DFT-r2SCAN predicts that the (001) surface of YScIr [Pnma] (12.8 Å film) has a mean distance to the nearest neighbour of 2.698 Å, a distance between the film's outermost nuclei of 11.74 Å and a shortest distance between two atoms of 2.610 Å. As measured, bulk LaAlO3 (R-3c) has a band gap of 5.6 eV (single crystal, optical measurement). DFT-HSE06 gives the LaAlO3 (010) surface [C2/c] (9.8 Å slab) a calculated smallest direct gap of 4.286 eV. r2SCAN+rVV10 gives Pb at the Sb position (PbSb) in Cs3SbTe3 [R3m] (1 of 4 replaced) a calculated widest gap near the Fermi level of 0.976 eV and a calculated gap between filled and empty levels of 0.292 eV. DFT-PBEsol gives the In8Sn3 (100) surface [C2/m] (10.2 Å slab) a work function of 3.94 eV.